Calculated properties

[r2SCAN meta-GGA] Ga3PBi2 (space group Imm2): average volume per atom = 28 Å3/atom
[DFT (PBE)] rock-salt titanium(III) nitride (space group Fm-3m), ε_[111] = +1.6%, uniaxial: average volume per atom = 10 Å3/atom; vs measured: unstrained TiN (Fm-3m): volume = 9.49 Å³/atom (diffraction)
[PET-OMat-S (machine-learned potential)] tetragonal AlTa (space group P4/mmm), ε_[001] = +1%, uniaxial: average volume per atom = 17 Å3/atom
[GFN1-xTB (tight binding)] HfSi3C4 (space group P3m1): average volume per atom = 13 Å3/atom
[r2SCAN meta-GGA] α-NiS (space group P63/mmc): average volume per atom = 13 Å3/atom; vs measured: volume = 13.71 Å³/atom (300 K, diffraction)
[PET-OMAD-S (machine-learned potential)] Ba3Ge2 (space group P43212): average volume per atom = 33 Å3/atom
[PET-MAD-S 1.6 (machine-learned potential)] orthorhombic Nb2TaSrO6 (space group Amm2), biaxial ε∥ = -1%, (100) plane: average volume per atom = 13 Å3/atom
[PW91] rutile tin(IV) oxide (space group P4_2/mnm): average volume per atom = 13 Å3/atom; vs measured: volume = 11.92 Å³/atom (diffraction)
[MACE-MPA-0 (machine-learned potential)] WSiC2 (space group P3m1): average volume per atom = 11 Å3/atom
[DFT (PBE)] rhombohedral CuAgCl2 (space group R-3m): average volume per atom = 19 Å3/atom
[DFT (PBE)] RuIrSi4 (space group R-3m): average volume per atom = 15 Å3/atom
[PBE+U] orthorhombic Mn4YBa2O8 (space group Cmmm): average volume per atom = 15 Å3/atom
[SevenNet-0 (machine-learned potential)] wurtzite zinc monoxide: average volume per atom = 12 Å3/atom; vs measured: volume = 11.80 Å³/atom (diffraction)
[DFT (PBEsol)] cristobalite-like boron orthophosphate: average volume per atom = 11 Å3/atom; vs measured: volume = 10.38 Å³/atom (diffraction)
[DFT (PBEsol)] YSc3B4O12 (space group R32): average volume per atom = 11 Å3/atom
[PET-MAD-S 1.6 (machine-learned potential)] tetragonal GeSi3O8 (space group P-4): average volume per atom = 15 Å3/atom
[PET-OMat-S (machine-learned potential)] orthorhombic In3P2As (space group Imm2), ε_[100] = +4.5%, uniaxial: average volume per atom = 28 Å3/atom
[PET-MAD-S 1.6 (machine-learned potential)] monoclinic yttrium orthoniobate (space group P2/c): average volume per atom = 12 Å3/atom; vs measured: YNbO4 (C2/c): volume = 12.22 Å³/atom (diffraction)
[PET-OMAD-S (machine-learned potential)] hexagonal NbSiC2 (space group P6_3mc), at 20 gigapascals: average volume per atom = 11 Å3/atom
[PET-OMat-S (machine-learned potential)] triclinic WNb2TaO8 (space group P-1): average volume per atom = 12 Å3/atom
[PET-OMat-S (machine-learned potential)] zinc-blende aluminum monophosphide: average volume per atom = 21 Å3/atom
[PET-OMat-S (machine-learned potential)] cubic IrCaBa2O6 (space group Fm-3m), ε_[001] = +2.4%, uniaxial (remark: not the ground state): average volume per atom = 15 Å3/atom; vs measured: unstrained IrCaBa2O6 (Fm-3m): volume = 14.63 Å³/atom (298 K, diffraction)
[DFT (PBE)] tetragonal Ta4CN2 (space group I4/mmm): average volume per atom = 12 Å3/atom
[DFT (PBEsol)] Na6GaAlF12 (space group R-3m): average volume per atom = 13 Å3/atom
[DFT (PBEsol)] tetragonal CoAgCaAs2 (space group I-4m2) (remark: not the ground state): average volume per atom = 18 Å3/atom
[DFT-LDA] tetragonal titanium monosilicide (space group P4/nmm): average volume per atom = 14 Å3/atom
[DFT (PBEsol)] beta-HGaO2: average volume per atom = 8 Å3/atom; vs measured: HGaO2 (Pnma): volume = 8.21 Å³/atom (303 K, diffraction)
[DFT (PBE)] monoclinic NiPd3Ge4 (space group Pm), at 5 gigapascals: average volume per atom = 16 Å3/atom
[PET-OMAD-S+D3(BJ) (machine-learned potential)] orthorhombic Hg2Cd5SeTe6 (space group Imm2): average volume per atom = 32 Å3/atom
[PET-OMat-S (machine-learned potential)] cubic SnHg2 (space group Fm-3m): average volume per atom = 30 Å3/atom
[rev-vdW-DF2] tetragonal niobium oxide trichloride (space group P4_2/mnm), at 1.5 gigapascals: average volume per atom = 21 Å3/atom; vs measured: NbOCl3 (P42/mnm) at ambient pressure: volume = 23.40 Å³/atom (diffraction)
[GFN1-xTB (tight binding)] tetragonal In2PAs (space group P-4m2), ε_[100] = +1%, uniaxial: average volume per atom = 27 Å3/atom